Computed values

HSE06 run on orthorhombic CMn2 [Pnnm, no. 58] (remark: doubtful) finished: lowest ω_opt(Γ) (< 0 if imaginary) = 101.7 cm⁻¹
r²SCAN run on trigonal CMgO3 [P321, no. 150], -2% [0001] uniaxial strain finished: lowest ω_opt(Γ) (< 0 if imaginary) = 131.8 cm⁻¹, average lattice thermal conductivity at 300 K = 11.07 W m⁻¹ K⁻¹, lattice contribution to the thermal conductivity normal to the c axis at 300 K = 11.68 W m⁻¹ K⁻¹, c-axis lattice thermal conductivity at 300 K = 9.857 W m⁻¹ K⁻¹, average lattice thermal conductivity of the isotopically pure crystal at 300 K = 11.21 W m⁻¹ K⁻¹ [experimental value: unstrained CMgO3 (R-3c): thermal conductivity 7.32 W/(m K) (polycrystal, 99% dense, 308 K, steady state); unstrained CMgO3 (magnesite, R-3c): thermal conductivity 5.82 W/(m K) (298 K, natural), thermal conductivity 5.83 W/(m K) (polycrystal, 298 K, average over crystal orientations)]
PBEsol run on monoclinic NiTe4V2 [C2/m, no. 12] finished: lowest ω_opt(Γ) (< 0 if imaginary) = 63.42 cm⁻¹
PBEsol run on hexagonal AlB4Cd [P6/mmm, no. 191] finished: lowest ω_opt(Γ) (< 0 if imaginary) = -41.39 cm⁻¹
r²SCAN run on tetragonal NbTa2 [I4/mmm, no. 139] finished: lowest ω_opt(Γ) (< 0 if imaginary) = 132.2 cm⁻¹
PBEsol run on Lu3ScS8 [P1], on the lattice of YLu3S8 finished: lowest ω_opt(Γ) (< 0 if imaginary) = 62.01 cm⁻¹, mean electronic dielectric constant ε∞ = 7.844, direction-averaged n(0) = 2.801
r²SCAN run on rhombohedral Ca3S8SiSr3 [R-3m, no. 166] finished: lowest ω_opt(Γ) (< 0 if imaginary) = 74.25 cm⁻¹, mean electronic dielectric constant ε∞ = 4.456, direction-averaged n(0) = 2.111
r²SCAN run on tetragonal ordered In0.5Ga0.5Sb0.5P0.5 [P4/nmm, no. 129] finished: lowest ω_opt(Γ) (< 0 if imaginary) = 37.35 cm⁻¹
LDA run on delafossite CuLaO2, +3% [11-20] uniaxial strain finished: lowest ω_opt(Γ) (< 0 if imaginary) = 115.4 cm⁻¹
MACE-MPA-0 (machine-learned potential) run on tetragonal Ga2ZnZr [P4/mmm, no. 123] finished: lowest ω_opt(Γ) (< 0 if imaginary) = 107.6 cm⁻¹
PBEsol run on BaNbAuAs2 [I-4m2] finished: lowest ω_opt(Γ) (< 0 if imaginary) = 59.16 cm⁻¹
BLYP run on tetragonal AsNb [I41md, no. 109], biaxially strained by +2.4% in the (100) plane finished: lowest ω_opt(Γ) (< 0 if imaginary) = 125.4 cm⁻¹
PBEsol run on orthorhombic AlRuW2 [Cmmm, no. 65] finished: lowest ω_opt(Γ) (< 0 if imaginary) = 45.87 cm⁻¹
HSE06 run on CoPtGe [F-43m], on the lattice of RhPtGe finished: lowest ω_opt(Γ) (< 0 if imaginary) = 160.0 cm⁻¹
PBEsol run on rhombohedral ordered Cd0.8Hg0.2Te [R3m, no. 160] finished: lowest ω_opt(Γ) (< 0 if imaginary) = 18.16 cm⁻¹, average lattice thermal conductivity at 300 K = 2.415 W m⁻¹ K⁻¹, lattice contribution to the thermal conductivity normal to the c axis at 300 K = 2.619 W m⁻¹ K⁻¹, average lattice thermal conductivity of the isotopically pure crystal at 300 K = 2.439 W m⁻¹ K⁻¹
PBEsol run on Zn3Al [C2/m] finished: lowest ω_opt(Γ) (< 0 if imaginary) = 82.68 cm⁻¹